According to r²SCAN, matlockite-type SrClF (P4/nmm) has an incompressibility of 54 GPa. As measured, SrClF (P4/nmm) has a bulk modulus of 61 GPa. According to r²SCAN, NbW₄ (I4/m) has an incompressibility of 288 GPa. At the r2SCAN+U level, Ruddlesden-Popper strontium orthotitanate (I4/mmm) shows an incompressibility of 139 GPa. According to GGA-PBEsol, SrCu₄Sn₂ (I4/mcm) has an incompressibility of 88 GPa. According to r²SCAN, CuAg (P4/nmm) has an incompressibility of 122 GPa. According to r2SCAN+rVV10, Cu₅Ge (R32) has an incompressibility of 158 GPa. According to r2SCAN+U+rVV10, 2H-cuprous aluminate has an incompressibility of 192 GPa. Measurements on CuAlO2 (R-3m) find a bulk modulus of 200 GPa (high-pressure X-ray diffraction). At the r2SCAN+U level, CaNiSi₂O₆ clinopyroxene shows an incompressibility of 125 GPa. Experiment gives CaNiSi2O6 (C2/c) a bulk modulus of 124 GPa (single crystal, single-crystal X-ray P-V data to 7.76 GPa). According to r²SCAN, GdPt2Zn3 (P6/mmm) has an incompressibility of 134 GPa. According to r2SCAN+U, Ni₃(PO₄)₂ (nickel(II) phosphate) (Cmce) has an incompressibility of 168 GPa. According to r2SCAN+rVV10, Na₃CuSe₂ (R-3c) has an incompressibility of 28 GPa. According to r²SCAN, Mn₈Ni₉Al₁₈Bi (C2/m) has an incompressibility of 114 GPa. At the r²SCAN level, SmFe₂SiC (Cmcm) shows an incompressibility of 137 GPa. At the r2SCAN+rVV10 level, TiTeS (P-3m1) shows an incompressibility of 36 GPa. At the r²SCAN level, Sc2Zr4N3 (P42/mnm) shows an incompressibility of 164 GPa. According to r²SCAN, Ti₂Ni₃Ir₃ (Pmmm) has an incompressibility of 256 GPa.